Computed values

| Crystal | Symmetry | System | Theory | Remark | Result | measured |
|---|---|---|---|---|---|---|
| zinc-blende GaN | F-43m | uniaxially strained by -0.8% along [110] | MACE-MPA-0 (machine-learned potential) | - | atomic volume 11.6 Å³/atom | unstrained GaN (P63mc): volume 11.52 Å³/atom (diffraction) |
| ErB2C | No. 51 | - | PET-OMat-S (machine-learned potential) | without LO-TO splitting | top zone-centre optical mode 1362 cm-1 | - |
| tetragonal HgMgSeTe | P-4m2 | - | r2SCAN meta-GGA | - | density 5.769 g/cm³; mean distance to the closest neighbouring atom 2.690 angstrom; lattice parameter along the a axis 4.484 angstrom; lattice parameter c 12.35 angstrom; ⟨d$_{NN}$⟩ (Mg site, 4-fold coordination) 2.684 angstrom | - |
| NaAlSe2 | I-42d | +0.8% uniaxial strain along [110] | PET-OMat-S+D3(BJ) (machine-learned potential) | - | E$_{strain}$ -0.055 meV atom⁻¹; longitudinal stress in uniaxial tension (+) or compression (−) -0.184 GPa | - |
| CdHgSe2 | P4/mmm | - | PET-MAD-S 1.6 (machine-learned potential) | - | atomic volume 23.5 Å³/atom | - |
| trigonal SnP | P-3m1 | - | vdW-DF-cx | - | atomic volume 25.1 Å³/atom | - |
| orthorhombic MgAg$_2$GeSe$_4$ | Ama2 | - | r2SCAN meta-GGA | - | heat of formation -0.43 eV/atom | - |
| rock-salt CdTe | Fm-3m | +0.8% uniaxial strain along [001] | r2SCAN meta-GGA | - | atomic volume 28.3 Å³/atom | unstrained CdTe (F-43m): volume 34.01 Å³/atom (diffraction) |
| monoclinic MnCuSi$_2$ | P2$_1$ | - | DFT (PBEsol) | - | heat of formation -0.32 eV/atom | - |
| tetragonal CdCu$_4$O$_5$ | I4/mmm | - | vdW-DF-C09 | - | electronic DOS in a window of about ±0.2 eV centered on the Fermi energy 0.583 states/eV per atom | - |
| UCoP2 | I4/mmm | - | DFT (PBEsol) | - | net magnetic moment μ 0.39 μ_B/atom | - |
| RhSbS | Pmn21 | - | revTPSS | - | atomic volume 19.0 Å³/atom | - |